DFT results

Crystal & Space group & Case & observed & Theory & Remark & Result \\
\hline
GaB$_2$N$_3$ & Imm2, No. 44 & - & - & PBEsol & - & mean electron mass 0.41 electron masses \\
AlSc$_3$O$_6$ & R3, No. 146 & -3% axial strain in the [0001] direction & - & PBE & - & lattice constant a 5.268 Å; lattice constant c 13.55 Å; density 3.944 g/cm³; mean distance to the nearest neighbour 1.983 Å; shortest distance from Sc to its first shell of neighbours 2.041 Å; longest distance from Sc to its first shell of neighbours 2.212 Å \\
NaCl-type cupric oxide & - & - & CuO (monoclinic, C2/c): formation enthalpy = -155.2 kJ/mol, or -0.8043 eV/atom (298 K) & MS2 & doubtful: it includes the strain energy of another functional's geometry & energy of formation -0.35 eV per atom \\
cubic Ba2 Co1 Mo1 O6 & Fm$\bar{3}$m, No. 225 & +2% biaxial strain in (001), no Poisson relaxation & unstrained Ba2 Co1 Mo1 O6 (Fm-3m): ordered moment = 2 μB (for Co, 4 K, neutron diffraction) & r2SCAN & - & spin polarisation near the Fermi level -100 %; largest spin moment on one atom 2.719 μB \\
B$_2$NP & P3m1, No. 156 & +3% axial strain in the [0001] direction & - & GFN1-xTB (tight binding) & - & lowest optical phonon at the zone centre (negative if imaginary) 274.6 cm⁻¹ \\
BaCaTi$_2$O$_6$ & P4/mmm, No. 123 & - & - & rigid-ion Morse (force field) & - & volume 12.1 Å³ per atom \\
SrTiO$_3$ (strontium titanate) & P4/mbm, No. 127 & - & SrTiO3 (Pm-3m): volume = 11.91 Å³/atom (diffraction) & SevenNet-l3i5 (machine-learned potential) & - & volume 12.3 Å³ per atom \\
SrPbTiSnO6 & P4mm & on the lattice of BaSrTiSnO6 & - & HSE06 & - & calculated smallest direct gap 3.963 eV \\
alpha-Ti & P63/mmc & - & longitudinal speed of sound = 6.07 km/s (polycrystal, 295 K), transverse speed of sound = 3.125 km/s (polycrystal, 295 K), Debye temperature = 420 K (α, calorimetric) & PBEsol & - & longitudinal speed of sound in a polycrystal 6.123 km/s; transverse speed of sound in a polycrystal 3.072 km/s; elastic Debye temperature 401.8 K \\
SrPbZr$_2$O$_6$ & I4mm, No. 107 & - & - & PBE & - & volume 14.8 Å³ per atom \\
KLaTi2O6 & Amm2 & +2.4% shear strain between [001] and [100] & - & PBEsol & - & mean electron mass 0.97 electron masses \\
VFeCoGe & F-43m, No. 216 & - & - & PBE & - & lattice constant a 5.761 Å; density 8.280 g/cm³; mean distance to the nearest neighbour 2.495 Å; shortest distance from Ge to its first shell of neighbours 2.495 Å; longest distance from Ge to its first shell of neighbours 2.495 Å \\
HfZrTi$_2$Ge$_4$Si$_4$ & C2, No. 5 & uniaxial [100] strain of +2.4%, laterally clamped & - & PBEsol & - & calculated band gap 0.00 eV \\
CsRbZrF$_6$ & P-3m1, No. 164 & - & - & PBE & doubtful: the result may have an error that comes from the set-up or the analysis & mean electron mass 4.51 electron masses \\
GeS (germanium monosulfide) & - & free-standing 2D crystal & - & HSE06 & - & electron affinity 2.94 eV \\
YCuOTe & Pmm2, No. 25 & - & - & PBEsol & - & energy of formation -1.48 eV per atom \\